First-principles data

| crystal | space group | system | experimental value | theory | remark | result |
|---|---|---|---|---|---|---|
| Cd5HgS3Se3 | Cm | - | - | WC | doubtful: it includes the strain energy of another functional's geometry | E_f -0.51 eV/atom |
| A-type Lu2O3 | P-3m1 | +1.6% [0001] uniaxial strain, lateral dimensions fixed | - | PBE | - | mean nearest-neighbour distance 2.222 Å; minimum first-shell distance around Lu 2.145 Å; first-shell Lu bond distance (max.) 2.530 Å |
| In4PAsSb2 | P3m1 | (0001) in-plane biaxial strain of -1.5% | - | MACE-MPA-0+D3(BJ) (machine-learned potential) | - | strain energy 4.258 meV per atom; average in-plane stress (tensile positive) -1.493 GPa |
| WMoTe4 | - | 2D sheet, in-plane ε_xx = ε_yy = +0.5% | - | optB86b-vdW | - | E_vac − E_VBM 4.98 eV |
| TiO2(B) | - | +3.6% uniaxial deformation along [010] | TiO2 (C2/m): a = 12.179, b = 3.741, c = 6.525 Å (powder, diffraction, on the paper's own axes); unstrained TiO2 (TiO2(B), monoclinic, C2/m): density = 3.73 g/cm³ | PBE | - | unit cell dimension a 12.13 Å; cell parameter along the b axis 3.895 Å; c-axis lattice parameter 6.566 Å; D_calc 3.571 g/cm3; mean nearest-neighbour distance 1.881 Å; minimum first-shell distance around O 1.780 Å |
| Ge3Si | R-3m | +0.5% biaxial strain in the (0001) plane | - | HSEsol | - | calculated lowest direct bandgap 0.823 eV |
| In4Ga3AlN8 | P-4 | - | - | MACE-MPA-0 (machine-learned potential) | - | B_0 133 GPa |
| Mg2CdZnSe4 | P3m1 | - | - | PBEsol | - | E_f -0.90 eV/atom |
| rodolicoite (FePO4) | - | - | - | revTPSS | not the ground state | magnetic moment 0.83 Bohr magnetons per atom |
| AgAlTe2 | P-3m1 | - | - | PBEsol | without LO-TO splitting | highest Γ-point phonon frequency 276 1/cm |
| Al2B4N5As | P3m1 | pressurized to 6 GPa | - | PBE+D3(BJ) | - | V/N 9.6 Å³/atom |
| willemite-II Si3N4 | - | - | - | PBEsol | doubtful: it includes the strain energy of another functional's geometry | relative energy vs. the P63/m polymorph 81.76 meV per atom |
| MgZnO2 | P-4m2 | (001) plane strained biaxially by +1.5%, remaining dimensions unchanged | - | PBE | - | mean nearest-neighbour distance 2.012 Å; minimum first-shell distance around Mg 2.006 Å; first-shell Mg bond distance (max.) 2.006 Å |
| In4AlP2As3 | I-4m2 | - | - | r2SCAN | - | E_f -0.43 eV/atom |
| MgMnW2O8 | C2/m | - | - | PBE+U | - | calculated E_g sampled on the k-grid (possibly larger than the full-zone gap, set to 0 when less than 0.1 eV) 3.47 eV |
| ilmenite-type SnMnO3 | R-3 | - | - | PBEsol+U | - | magnetic moment 0.00 Bohr magnetons per atom |
| Li2LuCl5 | I4/m | -0.75% uniaxial strain along [110] | - | MACE-MPA-0+D3(BJ) (machine-learned potential) | - | strain energy 0.114 meV per atom; uniaxial stress σ (positive in tension) -0.210 GPa |
| TaNbN2 | P-6m2 | +1.2% biaxial strain in the (10-10) plane | - | PBEsol | - | V/N 10.6 Å³/atom |
| CdTe | P6_422 | - | CdTe (F-43m): volume = 34.01 Å³/atom (diffraction) | MACE-MPA-0 (machine-learned potential) | - | V/N 32.2 Å³/atom |
| Hf3ZrO8 | P-4m2 | (100) in-plane biaxial strain of -1% | - | PBE | - | V/N 11.2 Å³/atom |
| WMoN2 | P63/mmc | +1.6% biaxial strain in the (0001) plane | - | PBEsol | - | N(E) within ~0.2 eV of E_F 0.362 states/eV per atom; strain energy 11.55 meV per atom; average in-plane stress (tensile positive) 11.35 GPa |
| C11b WSi2 | - | - | volume = 13.48 Å³/atom (diffraction) | r2SCAN | - | V/N 13.4 Å³/atom |
| TaW4Nb3 | Cmmm | +6.75% shear, axes [001] and [010] | - | r2SCAN | - | N(E) within ~0.2 eV of E_F 0.674 states/eV per atom; strain energy 25.25 meV per atom; shear stress τ 7.048 GPa |
| Ta3Zn | Pmm2 | - | - | PBEsol | - | D_calc 14.84 g/cm3; mean nearest-neighbour distance 2.797 Å; unit cell dimension a 2.797 Å; cell parameter along the b axis 4.764 Å; c-axis lattice parameter 5.107 Å; average distance from the Ta site to its 12 nearest neighbors 2.890 Å |
| AgCuAu2Sn2 | Cmcm | (001) plane strained biaxially by +2.4%, remaining dimensions unchanged | - | PBE | doubtful | strain energy 11.73 meV per atom |
| HfVO4 | Cmmm | - | - | SCAN | - | largest local spin magnetic moment μ_spin 0.998 μ_B |
| TiMoN | I4_1md | +2.4% uniaxial deformation along [100] | - | PBE | - | calculated energy gap 0.00 eV |
| AuAg3 | R-3m | - | - | EAM (force field) | - | V/N 16.9 Å³/atom |
| VRuSi | P-62m | - | - | PW91 | - | calculated energy gap 0.00 eV |
| Sr2RuNbO6 | P4/mbm | - | - | PBEsol | - | D_calc 6.226 g/cm3; mean nearest-neighbour distance 2.084 Å; unit cell dimension a 5.597 Å; c-axis lattice parameter 7.921 Å |
| Hf3VAlSi3 | Pm | - | - | PBEsol | - | average distance from the V site to its 7 nearest neighbors 2.651 Å |
| Fe9Pt2Co | P4/mmm | - | - | PBE | - | N(E) within ~0.4 eV of E_F 0.783 states/eV per atom; degree of spin polarisation around E_F -48.40 %; largest local spin magnetic moment μ_spin 2.833 μ_B |